DFT results

Q: What does PBE+U give for Cu₅EuNi₄Sn₄ (space group I4/mcm, tetragonal)?
A: The a is 8.581 Å and the c is 12.44 Å.

Task: estimate the r²SCAN result for In4PAs3 (space group Pmm2).
Answer: a 4.283 Å, lattice constant b 8.569 Å, c 6.056 Å, theoretical density 5.342 g/cm^3 and mean nearest-neighbour distance 2.604 Å

Task: estimate the PBEsol result for GaInP₂ (space group P3m1, trigonal) (biaxially strained by -4.5% in the (0001) plane).
Answer: a 3.808 Å, c 13.49 Å, theoretical density 4.832 g/cm^3, mean nearest-neighbour distance 2.381 Å, minimum first-shell distance around In 2.448 Å and maximum distance from In to its first-shell neighbors 2.524 Å

Q: What does r²SCAN give for Cu3Se2 (space group P-421m) (+1% biaxial strain in the (001) plane)?
A: The a is 6.394 Å, the c is 4.271 Å, the theoretical density is 6.629 g/cm^3, the mean nearest-neighbour distance is 2.437 Å, the minimum first-shell distance around Cu is 2.414 Å and the maximum distance from Cu to its first-shell neighbors is 2.659 Å.
In experiments on unstrained Cu3Se2 (P-421m), a = 6.402, c = 4.279 Å (diffraction). In experiments on unstrained Cu3Se2 (umangite, tetragonal, P-421m), the density is 6.604 g/cm³ (298 K, natural mineral).

Task: estimate the r²SCAN result for K₃O₈Ta (space group I-42m, tetragonal).
Answer: a 6.817 Å, c 7.762 Å, theoretical density 3.924 g/cm^3, mean nearest-neighbour distance 1.847 Å, minimum first-shell distance around Ta 2.007 Å and maximum distance from Ta to its first-shell neighbors 2.061 Å
In experiments on K3O8Ta (I-42m), a = 6.8 Å (powder X-ray diffraction).

Task: estimate the PBE result for HfTiGe2 (space group Pmma) (-1.5% biaxial strain in the (001) plane).
Answer: a 7.502 Å, lattice constant b 3.776 Å, c 4.904 Å, theoretical density 8.883 g/cm^3, mean nearest-neighbour distance 2.662 Å and minimum first-shell distance around Hf 2.662 Å

Q: What does rev-vdW-DF2 give for HfMoS3Te (space group P3m1) (+1% biaxial strain in the (0001) plane)?
A: The a is 3.473 Å, the c is 12.47 Å, the theoretical density is 6.354 g/cm^3, the mean nearest-neighbour distance is 2.549 Å, the minimum first-shell distance around Hf is 2.541 Å and the maximum distance from Hf to its first-shell neighbors is 2.560 Å.

Q: What does PBE give for BNbRu (space group P-62m, hexagonal) (uniaxial [11-20] strain of +1.5%)?
A: The a is 6.321 Å, the c is 3.203 Å, the theoretical density is 9.132 g/cm^3, the mean nearest-neighbour distance is 2.361 Å, the minimum first-shell distance around Ru is 2.225 Å and the maximum distance from Ru to its first-shell neighbors is 2.798 Å.

Task: estimate the PBE result for Nb2AsP (space group Imm2).
Answer: a 3.385 Å, lattice constant b 3.433 Å, c 11.60 Å, theoretical density 7.186 g/cm^3, mean nearest-neighbour distance 2.567 Å and minimum first-shell distance around Nb 2.540 Å

Task: estimate the PBE+U result for EuPd3P (space group P4/nmm).
Answer: a 5.913 Å and c 5.367 Å

Q: What does PBE give for AlGa₂O₆Sc (space group Cm, monoclinic) (biaxially strained by -1.5% in the (100) plane)?
A: The a is 11.52 Å, the lattice constant b is 3.015 Å, the c is 6.356 Å, the theoretical density is 4.809 g/cm^3, the mean nearest-neighbour distance is 1.909 Å and the minimum first-shell distance around Ga is 1.858 Å.

Q: What does PBEsol give for GeP₂Sn (space group I-42d, tetragonal)?
A: The a is 6.603 Å, the c is 7.904 Å, the theoretical density is 4.882 g/cm^3 and the mean nearest-neighbour distance is 2.450 Å.

Task: estimate the PBE result for N₃NbTa₂ (space group P-62m, hexagonal) (biaxially strained by -0.5% in the (0001) plane).
Answer: a 5.088 Å, c 5.793 Å, theoretical density 12.70 g/cm^3, mean nearest-neighbour distance 2.226 Å, minimum first-shell distance around Ta 2.223 Å and maximum distance from Ta to its first-shell neighbors 2.232 Å

Task: estimate the PBEsol result for AgBrInP (space group P2/m, monoclinic) (at 3 GPa).
Answer: a 6.771 Å, lattice constant b 3.838 Å, c 9.599 Å, theoretical density 6.671 g/cm^3, mean nearest-neighbour distance 2.628 Å and minimum first-shell distance around Br 2.730 Å

Task: estimate the PBEsol result for chalcopyrite copper gallium ditelluride.
Answer: a 5.984 Å, c 11.96 Å, theoretical density 6.027 g/cm^3, mean nearest-neighbour distance 2.566 Å and minimum nearest-neighbour distance for Cu 2.541 Å
Experiment gives it a = 6.013, c = 11.93 Å (chalcopyrite, 298 K) and a density of 5.95 g/cm³ (chalcopyrite, 298 K).

Q: What does PBE give for AlMo₂N₄W (space group Cm, monoclinic) (biaxially strained by +2.25% in the (001) plane)?
A: The a is 12.60 Å, the lattice constant b is 3.156 Å, the c is 5.777 Å, the theoretical density is 7.379 g/cm^3, the mean nearest-neighbour distance is 1.949 Å and the minimum first-shell distance around Mo is 1.999 Å.

Q: What does r²SCAN give for In2Ga3AlSb6 (space group P3m1) (-0.5% biaxial strain in the (0001) plane)?
A: The a is 4.405 Å, the c is 21.99 Å, the theoretical density is 5.377 g/cm^3, the mean nearest-neighbour distance is 2.688 Å, the minimum first-shell distance around Al is 2.673 Å and the maximum distance from Al to its first-shell neighbors is 2.687 Å.

Q: What does r²SCAN give for VNbCN (space group R3m) (-2.4% biaxial strain in the (0001) plane)?
A: The a is 2.979 Å, the c is 15.14 Å, the theoretical density is 7.274 g/cm^3, the mean nearest-neighbour distance is 2.087 Å, the minimum first-shell distance around V is 2.002 Å and the maximum distance from V to its first-shell neighbors is 2.183 Å.

Task: estimate the PBE result for Ba₄HfO₁₂Ti₂Zr (space group Amm2, orthorhombic).
Answer: a 8.165 Å, lattice constant b 8.265 Å, c 8.416 Å, theoretical density 6.472 g/cm^3, mean nearest-neighbour distance 2.149 Å and minimum first-shell distance around Zr 2.070 Å

Task: estimate the PBE+U result for NaNi₆O₁₃Ti₂ (space group R-3, rhombohedral).
Answer: a 7.691 Å and c 13.93 Å

Task: estimate the PBEsol result for Ba₂O₆TiZr (space group P4/mmm, tetragonal).
Answer: a 4.106 Å, c 8.141 Å, theoretical density 6.169 g/cm^3, mean nearest-neighbour distance 2.175 Å, minimum first-shell distance around Ti 1.940 Å and maximum distance from Ti to its first-shell neighbors 2.053 Å

Task: estimate the PBE result for a sheet of PbGeCTe.
Answer: a 3.324 Å, mean nearest-neighbour distance 2.288 Å, thickness between the outermost atoms 5.705 Å, minimum first-shell distance around Pb 2.430 Å and maximum distance from Pb to its first-shell neighbors 2.430 Å

Task: estimate the rev-vdW-DF2 result for MoReSn2S8 (space group P3m1).
Answer: a 3.410 Å, c 23.95 Å, theoretical density 5.344 g/cm^3 and mean nearest-neighbour distance 2.508 Å

Task: estimate the r²SCAN result for tantalum(III) nitride (space group P6₃/mmc, hexagonal).
Answer: a 2.907 Å, c 5.901 Å, theoretical density 14.99 g/cm^3, mean nearest-neighbour distance 2.235 Å, minimum first-shell distance around N 2.235 Å and maximum distance from N to its first-shell neighbors 2.235 Å
Measurements on TaN (P63/mmc) find a = 3.048, c = 4.918 Å (diffraction). Measurements on TaN (ε, hexagonal, P-62m) find a density of 13800 kg/m³.

Q: What does PBEsol give for AuHgP₂Pb (space group Cm, monoclinic) (uniaxial [001] strain of -2.4%)?
A: The a is 11.40 Å, the lattice constant b is 3.234 Å, the c is 12.25 Å, the theoretical density is 10.16 g/cm^3, the mean nearest-neighbour distance is 2.475 Å and the minimum first-shell distance around Pb is 2.911 Å.

Q: What does PBE give for orthorhombic TiNiSi (space group Pnma) (+1.5% uniaxial strain along [010])?
A: The a is 6.128 Å, the lattice constant b is 3.718 Å, the c is 7.000 Å, the theoretical density is 5.606 g/cm^3, the mean nearest-neighbour distance is 2.412 Å and the minimum first-shell distance around Si is 2.319 Å.
In experiments on TiNiSi (Pnma), a = 6.148, b = 3.67, c = 7.017 Å (diffraction, on the paper's own axes).

Task: estimate the PBE+U result for Ag₆As₁₇Eu₆ (space group I-43m, cubic).
Answer: a 11.27 Å

Task: estimate the r²SCAN result for lanthanum scandium oxide (space group P3m1, trigonal).
Answer: a 3.697 Å, c 5.865 Å, theoretical density 5.545 g/cm^3, mean nearest-neighbour distance 2.195 Å, minimum first-shell distance around La 2.351 Å and maximum distance from La to its first-shell neighbors 2.772 Å
Measurements on LaScO3 (perovskite, Pnma) find a density of 5.786 g/cm³ (from unit-cell volume).

Task: estimate the LDA result for BaCaHfO₆Ti (space group I-4, tetragonal) (at 7.5 GPa).
Answer: a 5.472 Å, c 7.968 Å, theoretical density 6.957 g/cm^3, mean nearest-neighbour distance 2.062 Å, minimum first-shell distance around Ti 1.930 Å and maximum distance from Ti to its first-shell neighbors 1.946 Å

Q: What does PBE+D3(BJ) give for HfSnS2Se2 (space group Pm) (+1.6% biaxial strain in the (100) plane)?
A: The a is 5.823 Å, the lattice constant b is 3.727 Å, the c is 6.647 Å, the theoretical density is 5.978 g/cm^3, the mean nearest-neighbour distance is 2.597 Å and the minimum first-shell distance around S is 2.521 Å.

Q: What does LDA give for HgZnS2 (space group P3m1) (-1% biaxial strain in the (0001) plane)?
A: The a is 3.867 Å, the c is 32.92 Å, the theoretical density is 6.427 g/cm^3, the mean nearest-neighbour distance is 2.363 Å, the minimum first-shell distance around Hg is 2.453 Å and the maximum distance from Hg to its first-shell neighbors is 2.502 Å.

Q: What does PBE give for InN₂Sc (space group R-3m, rhombohedral) (biaxially strained by +1% in the (0001) plane)?
A: The a is 3.319 Å, the c is 15.68 Å, the theoretical density is 6.254 g/cm^3, the mean nearest-neighbour distance is 2.300 Å, the minimum first-shell distance around In is 2.360 Å and the maximum distance from In to its first-shell neighbors is 2.360 Å.